Calculated properties

Calculations on GaAlAsSb (Pmm2, orthorhombic) with rev-vdW-DF2 yield a formation energy of -0.26 eV/atom.
With PBE+D3(BJ), we obtain for ZrWSe2Te2 (P3m1, trigonal) a density of 7.976 g/cm³, a mean distance to the nearest neighbour of 2.676 Å, a lattice constant a of 3.521 Å, a lattice constant c of 13.34 Å and a mean distance from the Zr site to its 6 nearest neighbours of 2.770 Å.
Calculations on GeSb2SeTe3 (R3m, rhombohedral) ((0001) in-plane biaxial strain of -1.6%) with rev-vdW-DF2 yield a lattice constant a of 4.162 Å, a lattice constant c of 39.84 Å, a density of 6.483 g/cm³, a mean distance to the nearest neighbour of 2.934 Å, a shortest distance from Se to its first shell of neighbours of 2.844 Å and a longest distance from Se to its first shell of neighbours of 2.844 Å.
With DFT-PBE, we obtain for Lu2Co12As7 (lutetium cobalt arsenide) (P-6, hexagonal) a lattice constant a of 9.333 Å and a lattice constant c of 3.690 Å.
Calculations on Hf2TiMoSi4 (hafnium titanium molybdenum silicide) (Pm, monoclinic) ((001) in-plane biaxial strain of -1%) with DFT (r2SCAN) yield a volume of 15.5 Å³/atom.
Calculations on InSc2AlN4 (indium scandium aluminum nitride) (P-4m2, tetragonal) ((001) in-plane biaxial strain of +0.75%) with DFT (r2SCAN) yield a volume of 13.7 Å³/atom.
With rev-vdW-DF2, we obtain for ScAlB2N4 (P-6m2, hexagonal) a calculated band gap of 0.00 eV.
With DFT-PBE, we obtain for GaAl2PAs2 (I-4m2, tetragonal) ((001) in-plane biaxial strain of +2%) (remark: doubtful) a static dielectric constant of 12.9.
With HSEsol, we obtain for zinc-blende aluminum phosphide ([110] axis strained uniaxially by -3%) a calculated smallest direct gap of 3.970 eV. When unstrained AlP (F-43m) is measured, the smallest direct gap is 3.62 eV.
Calculations on CeRhAg2In3 (P-4m2) with MACE-MPA-0 (machine-learned potential) yield a volume of 23.6 Å³/atom.
With PBEsol+D3, we obtain for intermetallic TlBi (Pm-3m, cubic) (remark: doubtful: it includes the strain energy of another functional's geometry) a formation energy of 0.06 eV/atom.
With DFT-PBE, we obtain for Li2TaNbO6 (R-3) (+2.4% uniaxial strain along [1-100], other dimensions held) a mean distance to the nearest neighbour of 2.008 Å, a shortest distance from Ta to its first shell of neighbours of 1.999 Å and a longest distance from Ta to its first shell of neighbours of 2.015 Å.
With r2SCAN+rVV10, we obtain for PtAgRh3 (R3m) (remark: doubtful: it includes the strain energy of another functional's geometry) a formation energy of 0.11 eV/atom.
Calculations on Cs2SiP2 (Ibam, orthorhombic) with DFT-PBEsol yield a hole mass (harmonic mean over directions) of 0.727 m_e.
Calculations on Y3InN4 (yttrium indium nitride) (R-3m, rhombohedral) ((0001) in-plane biaxial strain of -1.2%) with DFT-PBE yield a volume of 14.0 Å³/atom.
With DFT-PBE, we obtain for MgZnO2 (magnesium zinc oxide) (P3m1, trigonal) ([0001] axis strained uniaxially by -0.8%) a lowest optical phonon at the zone centre (negative if imaginary) of 130.9 cm⁻¹ and a mean electronic relative permittivity of 3.765.
Calculations on zinc-blende ZnS ([110] axis strained uniaxially by -0.8%) with Stillinger-Weber (force field) yield an energy relative to the unstrained cell of 0.258 meV/atom and a uniaxial stress, positive in tension of -0.541 GPa.
Calculations on YAlN2 (yttrium aluminum nitride) (P3m1, trigonal) with HSE06@PBE yield a calculated smallest direct gap of 3.471 eV.
With GLLB-SC, we obtain for NbS2Cl2 (C2/m, monoclinic) a hole mass (harmonic mean over directions) of 2.199 m_e.
With DFT-PBE, we obtain for lead hafnate (P4mm, tetragonal) (remark: doubtful: it includes the strain energy of another functional's geometry) a formation energy of -2.48 eV/atom.
With DFT-PBEsol, we obtain for zinc indate (Pnma, orthorhombic) (+2.4% uniaxial deformation along [100], cell otherwise fixed) a mean distance to the nearest neighbour of 2.016 Å, a shortest distance from O to its first shell of neighbours of 1.857 Å and a longest distance from O to its first shell of neighbours of 2.260 Å.
Calculations on CaNiGa9 (P63/mmc) with DFT-PBE yield a largest spin moment on one atom of 0.000 μB.
Calculations on WRuSi (tungsten ruthenium silicide) (F-43m, cubic) with MACE-MPA-0 (machine-learned potential) yield a shear modulus (Hill average) of 78.80 GPa, a Young's modulus (Hill average) of 215.3 GPa, an elastic constant C11 of 353.8 GPa, an elastic constant C12 of 225.9 GPa, an elastic constant C44 of 90.57 GPa and a Poisson's ratio (Hill average) of 0.366.
With DFT-PBE, we obtain for WNbC2 (tungsten niobium carbide) (R-3m, rhombohedral) a density of states within about 0.2 eV of the Fermi level of 0.442 states/eV per atom.
With DFT-PBE, we obtain for Hf3V2CN4 (R3m, rhombohedral) a volume of 10.8 Å³/atom.
Calculations on iron (Fm-3m, cubic) with DFT-PBE (remark: doubtful) yield an elastic constant C44 of 249.9 GPa, a Poisson's ratio (Hill average) of 0.244, a longitudinal speed of sound in a polycrystal of 7.606 km/s, a transverse speed of sound in a polycrystal of 4.429 km/s and an elastic Debye temperature of 673.2 K. Measurements on Fe (Im-3m) find a transverse speed of sound of 3.26 km/s. Measurements on Fe (phase not stated) find a longitudinal speed of sound of 5950 m/s, or 5.95 km/s (polycrystal, 293 K, isotropic, unbounded solid). Measurements on Fe (α, Im-3m) find a Poisson's ratio of 0.28 (293 K) and a Debye temperature of 470 K.
Calculations on Cd3Zn3S5Se (P3m1, trigonal) with HSE06@PBE yield a calculated band gap of 2.17 eV.
With DFT-PBE, we obtain for InAlP2 (indium aluminum phosphide) (P-4m2, tetragonal) a volume of 23.4 Å³/atom.
Calculations on NbHf3O8 (niobium hafnium oxide) (C222, orthorhombic) ([100] axis strained uniaxially by +2.4%) with DFT-PBEsol yield a lattice constant a of 5.763 Å, a lattice constant b of 10.23 Å, a lattice constant c of 5.535 Å, a density of 7.698 g/cm³, a mean distance to the nearest neighbour of 2.044 Å and a shortest distance from Hf to its first shell of neighbours of 2.050 Å.
Calculations on YScN2 (yttrium scandium nitride) (P4/mmm, tetragonal) with hybrid DFT (HSE06) yield a calculated band gap of 0.95 eV.
With MS2, we obtain for GaAl2As3 (gallium aluminum arsenide) (P3m1, trigonal) ([1-100] axis strained uniaxially by -0.8%) a hole mass (harmonic mean over directions) of 0.224 m_e, an energy relative to the unstrained cell of 0.556 meV/atom and a uniaxial stress, positive in tension of -0.943 GPa.
With DFT (r2SCAN), we obtain for pyrochlore silver tantalate (Fd-3m, cubic) ((110) in-plane biaxial strain of -2.4%) a volume of 13.8 Å³/atom. Experimentally, unstrained AgTaO3 (R3c) has a volume of 12.10 Å³/atom (diffraction).